crystal & symmetry & case & functional & theoretical bandgap [eV] & lab value \\
\hline
Cd2HgS3 & P3m1 & - & PBEsol+D3(BJ) & 0.58 & - \\
Mn1 Ni2 Zn1 & I4/mmm, #139 & - & GGA-PBEsol & 0.00 & - \\
scheelite HoVO₄(001) surface & - & d_slab = 5.5 Å & HSE & 4.74 & bulk HoVO4 (I41/amd): band gap 3.79 eV (optical absorption) \\
Rh1 Sr1 Zn1 & - & (100) film, roughly 9 angstroms thick, using the ordered phase's crystallographic axes, outermost rhodium atoms replaced by ruthenium & HSE & 0.00 & - \\
Ge1 Ni3 Pd2 Ru1 Si2 & Amm2, #38 & - & GGA-PBEsol & 0.00 & - \\
Al1 Cl3 & R3̄, #148 & sheet, 2 layers thick & HSE06+D3 & 7.06 & - \\
Pb1 Se1 Te1 Zn1 & P2/m, #10 & - & HSE & 0.00 & - \\
InGaBP3 & Cm & (010) surface, 9.1 Å film & HSE & 1.64 & - \\
Mg3Ir2Ag & P4/mmm & (110) surface, 4.5 Å film & HSE & 0.00 & - \\
Ga1 In2 Mg5(100) surface & I4/mmm, #139 & d_slab = 6.7 Å & optB88-vdW & 0.00 & - \\
C1 Ti2 & - & (100) film, thickness of about 10 Å, with substitution of the outermost Ti by Cr & HISS & 0.00 & - \\
Mg4 Sr1 & I4/m, #87 & - & HISS & 0.00 & - \\